DFT results

compound; symmetry; case; experimental value; method; atomic volume [Å3/atom]
LiFeP₂O₇; P2₁, monoclinic; (001) plane strained biaxially by +3%; unstrained LiFeP2O7 (P21): volume = 11.51 Å³/atom (diffraction); PBEsol; 12.3
PbSnO₃; Amm2, orthorhombic; -; PbSnO3 (Fd-3m): volume = 15.39 Å³/atom (diffraction); vdW-DF-cx; 14.3
Ti4Ta3VC8; C2/m; -; -; PBE; 10.5
Zn₂SiO₄; I4̄2d, tetragonal; (001) plane strained biaxially by -3%; unstrained Zn2SiO4 (R-3): volume = 12.42 Å³/atom (diffraction); rigid-ion Morse (force field); 11.1
Zr₂Sn₂S₇Se; P3m1, trigonal; external pressure of 2 GPa; -; PBE+D3(BJ); 21.5
PbAl₇; P4/mmm, tetragonal; -; -; r2SCAN; 18.2
Cd₃HgTe₄; P3m1, trigonal; -; -; PBEsol; 34.3
Ni₃PdSi₄; Pm, monoclinic; ε_[010] = -2.4%, uniaxial; -; MACE-MPA-0 (machine-learned potential); 12.7